tetragonal Sc4SbTe2Se [I4/mmm] by MACE-MPA-0 (machine-learned potential) -> lowest optical phonon at the zone centre (negative if imaginary) 21.81 cm⁻¹
orthorhombic Hg2Cd3Se4Te [Imm2] by r2SCAN -> elastic Debye temperature 160.1 K
rhombohedral PbSnO3 (lead metastannate) [R-3], at 10 gigapascals by vdW-DF2 (remark: doubtful: it relaxed to a cell whose proportions differ from the given one's by over 8%) -> calculated band gap 1.87 eV; vs measured: PbSnO3 (Fd-3m) at ambient pressure: band gap 2.8 eV (powder, UV-vis diffuse reflectance)
monoclinic HfIn2SiO7 [Cm], uniaxial strain ∥ [001]: +0.8% by PET-OMAD-S (machine-learned potential) -> energy relative to the unstrained cell 0.250 meV/atom, uniaxial stress, positive in tension 0.781 GPa
Pd3Pt3Ge8 [P2/m], P2/m order with 100% unlike pairs by r2SCAN -> volume 17.5 Å³ per atom
CuBC4N4 [P-43m], +1% biaxial strain in the (110) plane by HSE06 -> calculated band gap 4.78 eV
rhombohedral CsBrF2 [R-3m] by SOGGA -> electron effective mass 1.16 electron masses
monoclinic Y6Te2S [C2/m], with the lattice vectors of In6Te2S by PBEsol -> density of states within about 0.2 eV of the Fermi level 0.937 states/eV per atom
Cu2InGaSe2Te2 [C2] by SevenNet-l3i5 (machine-learned potential) -> volume 26.7 Å³ per atom
tetragonal MnZn4Se4Te [I-4] by r2SCAN -> elastic constant C33 80.14 GPa, elastic constant C44 34.35 GPa, largest spin moment on one atom 4.444 μB, Poisson's ratio (Hill average) 0.314, longitudinal speed of sound in a polycrystal 4.229 km/s, transverse speed of sound in a polycrystal 2.201 km/s
ZrCrAl6 [P4/mmm] by r2SCAN -> magnetic moment 0.29 μB per atom
SrCuBi [P-6m2] by RPA@r2SCAN -> formation energy -0.63 eV per atom